DFT (PBEsol) run on Lu2Al2GaN5 (R-3m), -1.2% uniaxial strain along [1-100] finished: volume = 10.4 Å³ per atom
SCAN+rVV10 run on B2 RuV, (111) in-plane biaxial strain of -1% finished: density of states within about 0.2 eV of the Fermi level = 1.428 states/eV per atom, mean Fermi velocity = 3.319 10⁵ m/s, energy relative to the unstrained cell = 2.716 meV/atom, mean in-plane stress, positive in tension = -3.228 GPa
optB88-vdW run on Pd5Sn7 (I4mm), -3% uniaxial strain along [100] finished: density of states within about 0.4 eV of the Fermi level = 0.384 states/eV per atom
DFT (PBEsol) run on HgK2Se4Sn (I-42m), 2 GPa (remark: without LO-TO splitting) finished: highest zone-center phonon frequency = 238 cm⁻¹
r2SCAN meta-GGA run on AgGaHg2S4 (I-42m), (001) in-plane biaxial strain of +2% finished: lowest optical phonon at the zone centre (negative if imaginary) = 24.46 cm⁻¹
r2SCAN meta-GGA run on Al2SSe3Zn (Cm) finished: volume = 23.1 Å³ per atom
SevenNet-0 (machine-learned potential) run on iron chromium sulfide (FeCr2S4) (C2/m), (001) in-plane biaxial strain of -0.8% (remark: without LO-TO splitting) finished: highest zone-center phonon frequency = 417 cm⁻¹ [experimental value: unstrained FeCr2S4 (cubic spinel, Fd-3m): highest zone-centre phonon = 380 cm⁻¹ (single crystal, FIR reflectivity)]
PET-OMat-S (machine-learned potential) run on NiV2 (Fmmm) (remark: without LO-TO splitting) finished: highest zone-center phonon frequency = 281 cm⁻¹
PET-MAD-S 1.6 (machine-learned potential) run on I3KRb2 (P-3m1) finished: elastic constant C44 = 10.01 GPa, Poisson's ratio (Hill average) = 0.249, longitudinal speed of sound in a polycrystal = 2.388 km/s, transverse speed of sound in a polycrystal = 1.381 km/s, elastic Debye temperature = 125.2 K
r2SCAN meta-GGA run on Pb3S3SeZn (R3m) finished: mean electron effective mass = 0.27 electron masses
PET-OMAD-S (machine-learned potential) run on AgCaCuIn (F-43m) (remark: without LO-TO splitting) finished: highest zone-center phonon frequency = 215 cm⁻¹
r2SCAN+D3(BJ)-ATM run on As6GaIn6P (R3m) (remark: doubtful: the gap is so narrow that the bands may be crossed or inverted) finished: theoretical smallest direct gap = 0.063 eV
rev-vdW-DF2 run on Cs2PbZn2Se3S (Cm) (remark: doubtful: it includes the strain energy of another functional's geometry) finished: formation energy = -0.89 eV per atom
DFT (PBEsol) run on CNNbTi (Pmm2) finished: density of states within about 0.2 eV of the Fermi level = 0.786 states/eV per atom, mean Fermi velocity = 2.582 10⁵ m/s, shear modulus (Hill average) = 123.1 GPa, Young's modulus (Hill average) = 320.5 GPa, Drude plasma energy (mean over directions) = 3.998 eV, resistivity times mean free path, ρλ (mean over directions) = 9.380 10⁻¹⁶ Ω m² [experimental value: CNNbTi (alloy, Fm-3m): Young's modulus = 460 GPa (sound velocity)]
r2SCAN meta-GGA run on RuV4W (Cmmm), (001) in-plane biaxial strain of -1% finished: longest distance from W to its first shell of neighbours = 2.612 Å, strain normal to the (001) plane = 0.905 %
vdW-DF-cx run on Y2Pt3Zn (R-3m) finished: density of states within about 0.2 eV of the Fermi level = 0.483 states/eV per atom
Stillinger-Weber (force field) run on CdS4SeZn4 (R3m) finished: lowest optical phonon at the zone centre (negative if imaginary) = 46.14 cm⁻¹
TASK run on Al6InP4Sb3 (Cm) (remark: doubtful) finished: hole mass (harmonic mean over directions) = 0.363 m_e
rSCAN run on Ge4Si3Zr (R3m) (remark: doubtful: the gap is so narrow that the bands may be inverted) finished: hole mass (harmonic mean over directions) = 0.244 m_e
SevenNet-l3i5 (machine-learned potential) run on BaBrIO4 (Aea2) (remark: doubtful: the cell is unstable against strain in DFT) finished: bulk modulus = 19 GPa
DFT (PBEsol) run on KNaScSe4Y (P2/m) finished: transverse speed of sound in a polycrystal = 2.489 km/s, elastic Debye temperature = 279.1 K
BLYP run on YCuTeS (Cm) finished: energy of mixing from YCuS2 and YCuTe2 in the P3m1 structure = 33.45 meV/atom
mBJ run on Sr2Se3 (I41md), at 4 GPa finished: theoretical band gap = 0.86 eV
r2SCAN+D3(BJ) run on As4S5 (P21/m) (remark: without LO-TO splitting) finished: highest zone-center phonon frequency = 382 cm⁻¹